DFT results

| compound | space group | case | functional | remark | result | experiment |
|---|---|---|---|---|---|---|
| tetragonal Cd2Hg3Zn3Te8 | P-4, tetragonal | Ga(Zn) (site 2 of 2), 1 in 6 | r²SCAN | - | a-axis length 6.470 Å; lattice constant c 12.64 Å; avg. dopant–NN distance (4 neighbors) 2.687 Å; relative variation of the volume per atom 1.137 % | - |
| CuInGa3 | P21/m | (010) surface, 3.9 Å film | BEEF-vdW | - | workfunction 4.39 eV | - |
| tetragonal BaGa3Si | I4mm, tetragonal | Si(Ga)^{×} (4-fold site), 45-atom cell | PBEsol+D3 | - | N(E) within ~0.4 eV of E_F 0.312 states/eV per atom | - |
| monoclinic MnFe2Ni3 | C2/m, monoclinic | - | PET-OMat-S (machine-learned potential) | - | mean atomic volume 11.3 Å³/atom | - |
| tetragonal Ti2TaMo3 | P4mm, tetragonal | - | r²SCAN+SOC | - | N(E) within ~0.2 eV of E_F 1.086 states/eV per atom | - |
| GdRu2B2 | Fddd | (010) surface, 4.4 Å film | r²SCAN | - | calculated band gap 0.00 eV | - |
| monoclinic TiV3O8 | Pm, monoclinic | - | r²SCAN | - | maximum local spin moment 0.840 μ_B | - |
| rhombohedral Rh3Ga2Al2 | R-3m, rhombohedral | Pb(Al), 1 in 8 | r²SCAN-L | doubtful: it includes the strain energy of another functional's geometry | ΔE_sub 2.64 eV | - |
| rhombohedral TiNiO3 | R3c, rhombohedral | - | PET-OMat-S (machine-learned potential) | not the ground state | mean atomic volume 10.4 Å³/atom | TiNiO3 (R-3): volume = 10.08 Å³/atom (diffraction) |
| CeCoGe3 | - | thin (100)-oriented layer, about 11 Å thick, with Y for the outermost Ce | GGA-PBEsol | - | maximum local spin moment 0.318 μ_B | - |
| monoclinic In4Ga2AlP7 | Cm, monoclinic | v(Ga)^{×} (site 1 of 2), 42-atom cell | r²SCAN | - | average outward breathing displacement of the defect's nearest neighbours -0.041 Å; displacement d_max of the most displaced host atom 0.136 Å | - |
| tetragonal AgInSn2 | P4/mmm, tetragonal | (110) face, 7.0 Å film | r²SCAN | - | E_surf 0.36 J/m² | - |
| monoclinic K2NaTlI4 | P2/m, monoclinic | Se(I) (next to 3 K, 2 Na and 1 Tl), 1 in 16 | HSE | - | calculated widest DOS gap near the Fermi level E_F 2.694 eV; calculated HOMO-LUMO energy gap ΔE_HL 1.138 eV; total spin magnetic moment of the cell 1 μ_B; maximum local spin moment 0.404 μ_B | - |
| trigonal Ta2W2S3Se5 | P3m1, trigonal | Se(W)^{×} (site 1 of 2), 48-atom cell, from the pure elements | r²SCAN+rVV10 | - | defect formation enthalpy ΔH_f 5.03 eV | - |
| MnP-type vanadium monosulfide | - | (010) face, 6.3 Å film | MACE-MPA-0 (machine-learned potential) | - | E_surf 1.07 J/m² | - |
| cubic LaPd3S4 | Pm-3n, cubic | - | PBEsol+DMFT | - | maximum dynamically screened moment of a d shell in the paramagnetic state 0.073 μ_B; instantaneous d-shell moment (maximum over sites) 0.833 μ_B | - |
| monoclinic Mn2TiS4 | Cm, monoclinic | - | PET-OMat-S (machine-learned potential) | - | formation energy -0.91 eV atom⁻¹ | - |
| tetragonal SrMoNiP2 | I-4m2, tetragonal | (100) face, 3.9 Å film | TM | - | magnetic moment per atom 0.38 μB/atom | - |
| monoclinic BaSrGa2F10 | C2, monoclinic | - | GGA-PBEsol | - | mean atomic volume 16.6 Å³/atom | - |
| trigonal ordered W0.5Mo0.5Ru3 | P-3m1, trigonal | Mo(W)^{×}, 48-atom cell, from the pure elements | SG4 | doubtful: it includes the strain energy of another functional's geometry | defect formation enthalpy ΔH_f 0.03 eV | - |
| tetragonal Mn4Co2SnSi | P-4m2, tetragonal | - | GGA-PBEsol | doubtful | magnetic moment per atom 0.75 μB/atom | - |
| Co4Pt3Pd | P4/mmm | Ir substituting for Pt (site 1 of 2), 16.7% Ir | GGA-PBEsol | - | a-axis length 2.652 Å; lattice constant c 14.59 Å; avg. dopant–NN distance (12 neighbors) 2.615 Å; relative variation of the volume per atom -0.434 % | - |
| tetragonal Pd5CuSe8 | I-4m2, tetragonal | v(Se)^{×} (next to 4 Pd), 28-atom cell, from the pure elements | PET-OMAD-S (machine-learned potential) | - | defect formation enthalpy ΔH_f 1.75 eV | - |
| triclinic Cu4In3AlSe8 | P1, triclinic | Sn(In) (site 3 of 3), 1 in 6 | HSE | - | calculated HOMO-LUMO energy gap ΔE_HL 0.000 eV | - |